Computed values

compound & symmetry & case & functional & remark & result & observed \\
\hline
Y2RuZnC & P4/mmm & +1% biaxial strain in the (100) plane & PET-OMat-S (machine-learned potential) & - & strain energy 3.656 meV/atom; avg. in-plane stress (+ = tension) 2.973 GPa & - \\
B₅P₂AsSb₂ & R3m, no. 160 & ordering with R3m symmetry, 12% of pairs unlike & hybrid DFT (HSE06) & - & computed electronic band gap 1.0 eV & - \\
BeHgCdS₃ & Imm2, no. 44 & using the BeHgZnS₃ cell parameters & hybrid DFT (HSE06) & - & strong optical absorption onset E_onset at 10 μm⁻¹ 3.463 eV; power reflection coefficient at 589 nm 20.25 %; refractive index at 589 nm 2.636; imaginary refractive index (589 nm) 0.004; refractive index at 193 nm 2.786; imaginary refractive index (193 nm) 1.415 & - \\
MnSb2O6 & P-31m & - & RPA@r2SCAN & - & heat of formation -1.7 eV atom⁻¹ & - \\
C₂H₆Hg & P2₁/c, no. 14 & at 1 gigapascals & r2SCAN+rVV10 & - & electron effective mass m* 0.99 m_e & - \\
ScAuIn & P-62m, no. 189 & - & BLYP & - & cell volume per atom 22 Å^3/atom & - \\
NbCrPt₆ & P4/mmm, no. 123 & - & PBEsol+DMFT & - & computed electronic band gap 0.0 eV & - \\
Cu3Au-type Mn₃Ge & - & -0.8% (111) biaxial strain & WC & - & electronic DOS in a window of about ±0.2 eV centered on the Fermi energy 1.248 states/eV per atom; ⟨vF⟩ 1.350 10⁵ m/s; spin polarization near the Fermi level -43.96 %; largest on-site spin moment 2.294 μB & unstrained Mn3Ge (Pm-3m): ordered moment 0.87 μB (powder, for Mn, saturation magnetisation per Mn) \\
Mg₆S₅Se & C2/m, no. 12 & - & MACE-MPA-0 (machine-learned potential) & - & heat of formation -1.4 eV atom⁻¹ & - \\
pyrite-type PbO₂ & - & -0.5% (001) biaxial strain & DFT (PBEsol) & - & cell volume per atom 13 Å^3/atom & unstrained PbO2 (P42/mnm): volume 13.88 Å³/atom (diffraction) \\
W₁₁Ru & Immm, no. 71 & - & PET-OMAD-S (machine-learned potential) & - & K0 297 GPa & - \\
Ge2S2SeTe & Pm & +1.5% biaxial strain in the (100) plane & HSE06+D3(BJ) & - & computed electronic band gap 0.0 eV & - \\
FeMo & P4/nmm & - & DFT (PBEsol) & not the ground state & cell volume per atom 13 Å^3/atom & - \\
Ti₂Fe₂Ir₂SnAl & P-4m2, no. 115 & - & hybrid DFT (HSE06) & - & net magnetic moment μ 0.1 μB/atom & - \\
Nb2WVS8 & Cmmm & - & DFT (r2SCAN) & - & heat of formation -0.9 eV atom⁻¹ & - \\
RbYIn2Br6 & R3 & -0.8% biaxial strain in the (10-10) plane & DFT (r2SCAN) & - & strain energy 0.075 meV/atom; avg. in-plane stress (+ = tension) -0.033 GPa & - \\
Zr2Ta2C3 & C2/m & +3% shear strain between [001] and [010] & DFT (r2SCAN) & - & average nearest-neighbor distance 2.196 Å; shortest Ta–X distance (X in the first shell) 2.154 Å; longest Ta bond length in the first coordination shell 2.204 Å & - \\
Mg2GeSiP4 & I-4 & - & PET-OMat-S (machine-learned potential) & - & softest optical mode frequency at q = 0 (negative if unstable) 113.9 cm-1 & - \\
CaLaAuSSe₂ & Cmcm, no. 63 & - & DFT (r2SCAN) & - & modulus of rigidity (Hill average) 18.69 GPa; isotropic Young's modulus in the Voigt–Reuss–Hill (VRH) scheme 50.21 GPa; Voigt-Reuss-Hill Poisson ratio ν_VRH 0.344; polycrystalline longitudinal elastic wave velocity vl 3.535 km s⁻¹; polycrystalline shear wave velocity 1.726 km s⁻¹ & - \\
Bi₃InTe₆ & R3m, no. 160 & - & rev-vdW-DF2 & - & cell volume per atom 34 Å^3/atom & - \\
Sc2C3N6 & R-3c & at 2.5 GPa & DFT (PBEsol) & - & electron effective mass m* 1.57 m_e & - \\
LiMgIr₈Zn₂Ga₄ & I4/mmm, no. 139 & - & MACE-MPA-0 (machine-learned potential) & - & cell volume per atom 14 Å^3/atom & - \\
LaY₂O₄I & P4/mmm, no. 123 & - & DFT (r2SCAN) & - & theoretical density 5.500 g/cm³; average nearest-neighbor distance 2.417 Å; a 4.024 Å; unit-cell parameter c 9.466 Å; mean Y-site bond distance (CN = 4) 2.187 Å & - \\
Ru₇Si₂O₁₂ & C2/c, no. 15 & - & HISS & doubtful & computed electronic band gap 0.4 eV & - \\